Compound & Symmetry & Case & Functional & Remark & Result & lab value \\
\hline
BiCuO$_{2}$ & #11 & - & HSE06+D3(BJ) & doubtful: it includes the strain energy of another functional's geometry & formation enthalpy -0.9 eV per atom & - \\
CrPt4CoP & P4/mmm & - & PBEsol+DMFT & - & largest persistent d-electron local moment in the paramagnet 3.240 Bohr magnetons; max. d-shell μ$_{inst}$ 3.549 Bohr magnetons & - \\
Hf$_{3}$Pt$_{5}$ & #55 & - & r2SCAN meta-GGA & - & formation enthalpy -1.1 eV per atom & - \\
Ag$_{2}$Au$_{2}$BaSe$_{8}$Sn$_{2}$Sr & #3 & - & HSE06 hybrid DFT & - & theoretical direct band gap 1.228 eV & - \\
Mn$_{2}$Ni$_{2}$PdPt & #123 & at 6 GPa & PBEsol+DMFT & - & largest persistent d-electron local moment in the paramagnet 3.627 Bohr magnetons; max. d-shell μ$_{inst}$ 3.765 Bohr magnetons & - \\
MnPt$_{7}$ & #65 & -0.75% biaxial strain in the (001) plane & SevenNet-l3i5 (machine-learned potential) & - & energy difference ΔE with respect to the unstrained lattice 1.262 meV per atom; direction-averaged in-plane stress σ$_{ip}$ (positive for tension) -1.776 GPa & - \\
Al$_{2}$CoCrPt$_{2}$Ti$_{2}$ & #47 & - & DFT (PBEsol) & - & total magnetic moment per atom 0.1 Bohr magnetons per atom & - \\
Se$_{4}$Ti$_{5}$ & #87 & - & r2SCAN meta-GGA & - & unit-cell parameter a 9.688 Å; c 3.496 Å; density 5.620 g/cc; ⟨d$_{NN}$⟩ 2.603 Å & - \\
CO$_{2}$ & #60 & at 6 GPa & r²SCAN+D3(BJ) & doubtful & reciprocal of the direction-averaged inverse hole effective mass 2.052 m₀ & - \\
MnSe$_{2}$ & #164 & - & vdW-DF-cx & - & cell volume per atom 20 Å³ per atom & MnSe2 (Pa-3): volume = 22.02 Å³/atom (diffraction) \\
AgIrRu$_{4}$ & #156 & - & DFT (PBEsol) & - & lowest optical phonon frequency at Γ (imaginary shown as negative) 56.54 1/cm & - \\
CaCuO$_{2}$ & #11 & at 4 GPa & DFT (PBEsol) & - & theoretical bandgap energy 0.0 eV & CaCuO2 (P4/mmm) at ambient pressure: band gap = 1.5 eV \\